{"compound": "zinc-blende GaBi", "space_group": "F-43m", "system": "S substituting for Bi, 1 in 16", "method": "PBEsol", "average DOS within approximately ±0.4 eV of the Fermi level [states/eV per atom]": 0.166}
{"compound": "iron cobalt indium antimonide Fe2Co4InSb", "space_group": "R-3m, #166", "system": "point defect Hg_In, 1 out of 4", "method": "PBE", "remark": "doubtful", "average DOS within approximately ±0.4 eV of the Fermi level [states/eV per atom]": 0.664, "spin polarization ratio near the Fermi energy [%]": -44.78}
{"compound": "ordered Hf0.25Ti0.75N", "space_group": "P4/mmm, #123", "system": "point defect C_N (next to 6 Ti), dopant: C, 25%", "method": "PBEsol", "average DOS within approximately ±0.4 eV of the Fermi level [states/eV per atom]": 0.342}
{"compound": "intermetallic BaHfAl4", "space_group": "F-43m, #216", "system": "point defect Ta_Hf, 1 out of 4", "method": "r2SCAN", "average DOS within approximately ±0.4 eV of the Fermi level [states/eV per atom]": 0.542}
{"compound": "WTaSe2Te2", "space_group": "P3m1, #156", "system": "point defect Sb_Se (next to 3 W), 1 out of 8", "method": "rev-vdW-DF2", "remark": "doubtful", "average DOS within approximately ±0.4 eV of the Fermi level [states/eV per atom]": 0.507}
{"compound": "tantalum tungsten nitride TaWN2", "space_group": "P3m1, #156", "method": "PBEsol", "average DOS within approximately ±0.4 eV of the Fermi level [states/eV per atom]": 0.628}
{"compound": "ordered PtS0.5Te1.5", "space_group": "P3m1, #156", "method": "LDA", "average DOS within approximately ±0.4 eV of the Fermi level [states/eV per atom]": 0.362}
{"compound": "Hf2Ti2CN3", "space_group": "R3m, #160", "method": "LDA", "average DOS within approximately ±0.4 eV of the Fermi level [states/eV per atom]": 0.337}
{"compound": "Ti2InC MAX phase", "system": "point defect V_C⁰, periodic cell with 32 atoms", "method": "PBE", "average DOS within approximately ±0.4 eV of the Fermi level [states/eV per atom]": 0.468}
{"compound": "In8N7As", "space_group": "Cm, #8", "method": "r2SCAN", "average DOS within approximately ±0.4 eV of the Fermi level [states/eV per atom]": 0.052}
{"compound": "Cs2Os4O11N", "space_group": "P1", "system": "far pair", "method": "PBEsol", "average DOS within approximately ±0.4 eV of the Fermi level [states/eV per atom]": 0.533, "pair binding energy (negative = bound) [eV]": 0.161}
{"compound": "PbCdTe2", "space_group": "R-3m", "system": "Al substituting for Pb, 25% Al", "method": "PBEsol", "average DOS within approximately ±0.4 eV of the Fermi level [states/eV per atom]": 0.196}
{"compound": "titanium molybdenum nitride TiMoN2", "space_group": "P3m1, #156", "system": "point defect V_Mo⁰ (site 2 of 2), periodic cell with 32 atoms", "method": "r2SCAN", "average DOS within approximately ±0.4 eV of the Fermi level [states/eV per atom]": 0.493}
{"compound": "NiAs-type PtSn", "system": "point defect Ag_Pt, dopant: Ag, 12.5%", "method": "TPSS", "average DOS within approximately ±0.4 eV of the Fermi level [states/eV per atom]": 0.400}
{"compound": "BaSrBiSb5", "space_group": "P4/mmm", "method": "LDA (VWN)", "remark": "doubtful", "average DOS within approximately ±0.4 eV of the Fermi level [states/eV per atom]": 0.600}
{"compound": "tetragonal BaFe2As2", "space_group": "I4/mmm", "system": "neutral Ba vacancy, 25-atom cell", "method": "r2SCAN", "remark": "doubtful", "average DOS within approximately ±0.4 eV of the Fermi level [states/eV per atom]": 0.812}
{"compound": "ordered Sn0.25Si0.25Ge0.5", "space_group": "R3m, #160", "method": "rev-vdW-DF2", "average DOS within approximately ±0.4 eV of the Fermi level [states/eV per atom]": 0.084}
{"compound": "W2MoGe2Si4", "space_group": "Fmm2, #42", "method": "LDA", "average DOS within approximately ±0.4 eV of the Fermi level [states/eV per atom]": 0.168}
{"compound": "manganese sulfide MnS", "space_group": "Fm-3m, #225", "method": "WC", "remark": "not the ground state", "average DOS within approximately ±0.4 eV of the Fermi level [states/eV per atom]": 0.605, "spin polarization ratio near the Fermi energy [%]": -18.99, "largest local magnetic moment (spin contribution) [μ_B]": 3.746, "experiment": "ordered moment = 4.54 μB (for Mn, at 4.2 K, by neutron diffraction)"}
{"compound": "SnReS4", "space_group": "P-6m2", "system": "Cl substituting for S (next to 3 Re), 1 in 16", "method": "PBE+D3(BJ)", "average DOS within approximately ±0.4 eV of the Fermi level [states/eV per atom]": 0.466}
{"compound": "Al2Cu", "space_group": "P-3m1", "system": "neutral Al vacancy, under +2% of biaxial strain in the (0001) plane ({111} on the underlying cubic axes), 27-atom cell", "method": "PBEsol", "remark": "doubtful", "average DOS within approximately ±0.4 eV of the Fermi level [states/eV per atom]": 0.359}
{"compound": "ordered ZrAs0.25P1.75", "space_group": "Pm, #6", "method": "PBEsol", "average DOS within approximately ±0.4 eV of the Fermi level [states/eV per atom]": 0.183, "mixing enthalpy with respect to Pnma ZrAs2 and Pnma ZrP2 [meV per atom]": 15.94}
{"compound": "CsCl-type LaHg", "space_group": "Pm-3m", "system": "Hf substituting for La, 1 in 16", "method": "PBE", "remark": "doubtful", "average DOS within approximately ±0.4 eV of the Fermi level [states/eV per atom]": 1.147}
{"compound": "Sn2CGe", "space_group": "R3m, #160", "method": "r2SCAN", "average DOS within approximately ±0.4 eV of the Fermi level [states/eV per atom]": 0.177}